At the PET-OMat-S (machine-learned potential) level, Y2CoNi3Ge4 [P-4m2] shows a volume of 16.0 Å3/atom.
According to rigid-ion Morse (force field), ZrTiGe2O8 [I-4] has a volume of 10.7 Å3/atom.
At the r2SCAN meta-GGA level, TiAlN2 [P3m1] shows a volume of 11.4 Å3/atom.
At the Stillinger-Weber (force field) level, Cd2Hg2STe3 [R3m] shows a volume of 31.4 Å3/atom.
At the r2SCAN meta-GGA level, V2WSi3Ge3 [C2] shows a volume of 13.7 Å3/atom.
At the HSE06 hybrid DFT level, Pb4CdS5 [I4/m] shows a volume of 25.4 Å3/atom.
At the PET-OMat-S (machine-learned potential) level, CuAl2AsSe2 [I-4m2] shows a volume of 22.6 Å3/atom.
At the r2SCAN meta-GGA level, LaAg2Zn [R-3m] shows a volume of 22.6 Å3/atom.
At the r2SCAN+D3(BJ) level, MgTiO3 (magnesium metatitanate) [P-1] shows a volume of 14.0 Å3/atom. As measured, MgTiO3 (R-3) has a volume of 10.25 Å³/atom (diffraction).
According to MS-PBEl, BaSrPt2Sn6 [Amm2] has a volume of 26.6 Å3/atom.
At the DFT (PBEsol) level, Ga4Al3InAs4Sb4 [Cm] shows a volume of 27.0 Å3/atom.
At the HSE06 hybrid DFT level, WInO4 [P-3m1] shows a volume of 19.0 Å3/atom.
At the r2SCAN meta-GGA level, Rb3TaSe3Te [Cmc2_1] shows a volume of 38.4 Å3/atom.
According to DFT (PBEsol), MgBe3Cd2Se6 [P1] has a volume of 21.6 Å3/atom.
At the MACE-MPA-0 (machine-learned potential) level, Pt5Pd [P2/m] shows a volume of 15.8 Å3/atom.
At the r2SCAN meta-GGA level, Mg3Y3Cu2Ga [P-62m] shows a volume of 21.9 Å3/atom.